First-principles data

Experimentally, Ge2SSe (alloy, Pnma) has a band gap of 1.38 eV (polarised absorption and photoreflectance). We ran HSE06@PBE on Ge2SSe [Pmc21] and found that its calculated band gap is 1.71 eV. We ran HSE06@PBE on a free-standing 2D crystal of Al5Ga3Te4Se4 and found that its calculated band gap is 1.92 eV. When SnGeSi2O8 [P1] (+0.75% uniaxial strain along [001]) is calculated with PBEsol, the calculated band gap is 3.40 eV. We ran r2SCAN+D3(BJ) on monoclinic K4LiGaF8 [C2/m] and found that its calculated band gap is 5.39 eV.